First-principles data

monoclinic Ga5InAs6 [No. 8] by PET-MAD-S 1.6+D3(BJ) (machine-learned potential) → E_f -0.42 eV per atom
orthorhombic GaAlLi2O4 [No. 20] by MACE-MPA-0 (machine-learned potential) → E_f -2.51 eV per atom
rhombohedral SnSb2Te4 [No. 166] by r2SCAN+rVV10 (remark: doubtful: it includes the strain energy of another functional's geometry) → E_f -0.18 eV per atom [experimental value: formation enthalpy = -143.6 kJ/mol (powder, 298 K, EMF of concentration cells)]
orthorhombic Sn2Cu5Ag [No. 25] by PBE → E_f 0.03 eV per atom
TiO2(B) [C2/m] by PBEsol → E_f -3.16 eV per atom [experimental value: TiO2 (phase not stated): formation enthalpy = -944.7 kJ/mol, or -3.264 eV/atom (298 K)]
orthorhombic MoNb [No. 65] by PET-OMAD-S (machine-learned potential) → E_f -0.02 eV per atom
MgBi2TiO6 [R-3] by PBEsol → E_f -2.11 eV per atom
triclinic CuCoAs4 [No. 2] by PW91 (remark: doubtful: it includes the strain energy of another functional's geometry) → E_f -0.08 eV per atom